Computed values

rock-salt sodium bromide (space group #225)
functional: PBE+D3(BJ)
average electronic part of the relative permittivity: 2.909
polarization-averaged long-wavelength refractive index: 1.706
double refraction (n<sub>e</sub> − n<sub>o</sub>): 0.000
experimental value: electronic permittivity 2.62 (NaCl structure, square of refractive index), refractive index 1.6412 (at 589.3 nm)

ScOCl (space group P4/nmm)
functional: DFT-PBE
average electronic part of the relative permittivity: 3.919
polarization-averaged long-wavelength refractive index: 1.980
double refraction (n<sub>e</sub> − n<sub>o</sub>): -0.360

rutile GeO2 (space group P42/mnm)
functional: DFT-PBE
average electronic part of the relative permittivity: 4.360
polarization-averaged long-wavelength refractive index: 2.088
experimental value: electronic permittivity 4.4 (along c), refractive index 2.05 (tetragonal, rutile)

defect chalcopyrite CdIn2Te4 (space group I-4)
functional: DFT-PBEsol
remark: doubtful
average electronic part of the relative permittivity: 10.42
polarization-averaged long-wavelength refractive index: 3.228

hexagonal indium(II) sulfide (space group #186)
functional: r²SCAN+D3(BJ)-ATM
remark: doubtful
average electronic part of the relative permittivity: 6.126
polarization-averaged long-wavelength refractive index: 2.475

B3 aluminum monophosphide
functional: DFT-PBE
average electronic part of the relative permittivity: 8.119
polarization-averaged long-wavelength refractive index: 2.849
double refraction (n<sub>e</sub> − n<sub>o</sub>): 0.000
experimental value: electronic permittivity 7.54, refractive index 3 (zincblende, 298 K)

trigonal indium gallium aluminum nitride In<sub>2</sub>GaAl<sub>3</sub>N<sub>6</sub> (space group #156), at a pressure of 10 GPa
functional: DFT-PBE
remark: doubtful
average electronic part of the relative permittivity: 5.793
polarization-averaged long-wavelength refractive index: 2.407

orthorhombic barium metatitanate, +2% isotropic strain within the (010) plane
functional: DFT (LDA)
average electronic part of the relative permittivity: 5.831
polarization-averaged long-wavelength refractive index: 2.415
experimental value: unstrained BaTiO3 (orthorhombic, Amm2): refractive index 2.395 (at 589 nm, least principal value); unstrained BaTiO3 (tetragonal perovskite, P4mm): electronic permittivity 5.3 (single crystal, ellipsometry)

elemental silicon, at a pressure of 1.5 GPa
functional: DFT-PBEsol
average electronic part of the relative permittivity: 13.30
polarization-averaged long-wavelength refractive index: 3.647
double refraction (n<sub>e</sub> − n<sub>o</sub>): 0.000
experimental value: Si (Fd-3m) at ambient pressure: electronic permittivity 11.68, refractive index 3.49 (average index)

trigonal Ga<sub>2</sub>BP<sub>3</sub> (space group #156)
functional: DFT-PBEsol
remark: doubtful
average electronic part of the relative permittivity: 10.75
polarization-averaged long-wavelength refractive index: 3.278

Na3SI (space group R3m)
functional: DFT-PBE
average electronic part of the relative permittivity: 3.409
polarization-averaged long-wavelength refractive index: 1.846
double refraction (n<sub>e</sub> − n<sub>o</sub>): 0.000

rhombohedral cesium hexafluoroniobate(V) (space group #148), uniaxial strain ∥ [0001]: -1.5%
functional: DFT-PBEsol
average electronic part of the relative permittivity: 2.242
polarization-averaged long-wavelength refractive index: 1.497
double refraction (n<sub>e</sub> − n<sub>o</sub>): 0.027

AlSb (space group F-43m)
functional: RPBE+D4
average electronic part of the relative permittivity: 11.22
polarization-averaged long-wavelength refractive index: 3.349
double refraction (n<sub>e</sub> − n<sub>o</sub>): 0.000
experimental value: electronic permittivity 10.24 (300 K), refractive index 3.2 (298 K)

trigonal ordered Hg<sub>0.25</sub>Mg<sub>0.75</sub>S<sub>0.75</sub>Se<sub>0.25</sub> (space group #156)
functional: DFT-PBEsol
remark: doubtful
average electronic part of the relative permittivity: 5.444
polarization-averaged long-wavelength refractive index: 2.333

rhombohedral ordered Sc<sub>0.5</sub>In<sub>0.5</sub>N (space group #166), -2.4% isotropic strain within the (0001) plane
functional: DFT-PBE
average electronic part of the relative permittivity: 8.745

wurtzite silver monoiodide
functional: DFT-PBEsol
remark: doubtful
average electronic part of the relative permittivity: 5.457
polarization-averaged long-wavelength refractive index: 2.336
experimental value: electronic permittivity 4.2 (β (wurtzite)), refractive index 2.21 (iodargyrite, at 589 nm)

trigonal ordered WS<sub>1.75</sub>Se<sub>0.25</sub> (space group #156), +1.6% isotropic strain within the (0001) plane
functional: PBE+D3(BJ)
remark: doubtful
average electronic part of the relative permittivity: 12.05

CdCl2 (space group P-4m2)
functional: PBE+D3
average electronic part of the relative permittivity: 3.182
polarization-averaged long-wavelength refractive index: 1.784
double refraction (n<sub>e</sub> − n<sub>o</sub>): -0.072
experimental value: CdCl2 (R-3m): refractive index 1.714 (at 589 nm, least principal value)

trigonal thorium hafnium oxide ThHf<sub>2</sub>O<sub>6</sub> (space group #162)
functional: DFT-r2SCAN
average electronic part of the relative permittivity: 4.182
polarization-averaged long-wavelength refractive index: 2.045
double refraction (n<sub>e</sub> − n<sub>o</sub>): -0.105

tetragonal yttrium titanium oxysulfide (space group #139), at a pressure of 12 GPa
functional: DFT-PBEsol
remark: doubtful
average electronic part of the relative permittivity: 6.920
polarization-averaged long-wavelength refractive index: 2.631

rock-salt barium monosulfide
functional: DFT-PBE
average electronic part of the relative permittivity: 4.807
experimental value: electronic permittivity 4.64 (rock-salt)

Na2PdC2 (space group P-3m1), +1.2% biaxial strain in the (0001) plane
functional: DFT-PBEsol
remark: doubtful
average electronic part of the relative permittivity: 7.898
polarization-averaged long-wavelength refractive index: 2.810

willemite-II Si3N4 (space group I-43d)
functional: PBE+D3
average electronic part of the relative permittivity: 4.659
experimental value: Si3N4 (amorphous): electronic permittivity 4.2

2H-tungsten(IV) selenide, +3% isotropic strain within the (0001) plane
functional: PBE+D3(BJ)
remark: doubtful
average electronic part of the relative permittivity: 13.42

Cs2O (space group R-3m), -3% biaxial strain in the (0001) plane, other dimensions held
functional: DFT-PBE
remark: doubtful
average electronic part of the relative permittivity: 4.732

tetragonal tin(IV) oxide (space group #141), using the TiO<sub>2</sub> cell parameters
functional: DFT-PBE
average electronic part of the relative permittivity: 3.601
polarization-averaged long-wavelength refractive index: 1.898
double refraction (n<sub>e</sub> − n<sub>o</sub>): 0.026
experimental value: unstrained SnO2 (P42/mnm): electronic permittivity 4.05 (average over crystal directions); unstrained SnO2 (cassiterite, P42/mnm): size of the birefringence 0.1 (single crystal, at 589 nm, natural mineral); unstrained SnO2 (rutile, P42/mnm): refractive index 2 (approximate)

monoclinic ordered MoSe<sub>1.25</sub>Te<sub>0.75</sub> (space group #6)
functional: PBE+D3(BJ)
remark: doubtful
average electronic part of the relative permittivity: 15.79
polarization-averaged long-wavelength refractive index: 3.974

monoclinic SnGaScMgN<sub>4</sub> (space group #6), +3.6% isotropic strain within the (100) plane
functional: DFT-r2SCAN
average electronic part of the relative permittivity: 6.025

trigonal In<sub>2</sub>ScBN<sub>4</sub> (space group #156)
functional: DFT-r2SCAN
remark: doubtful
average electronic part of the relative permittivity: 7.064

Ga2AlPAs2 (space group Imm2), -1% biaxial strain in the (001) plane
functional: DFT-PBE
remark: doubtful
average electronic part of the relative permittivity: 11.36
polarization-averaged long-wavelength refractive index: 3.371

cotunnite-type barium dihydride
functional: DFT (LDA)
average electronic part of the relative permittivity: 4.631

aluminium nitride
functional: PBE+D2
average electronic part of the relative permittivity: 4.523
experimental value: electronic permittivity 4.6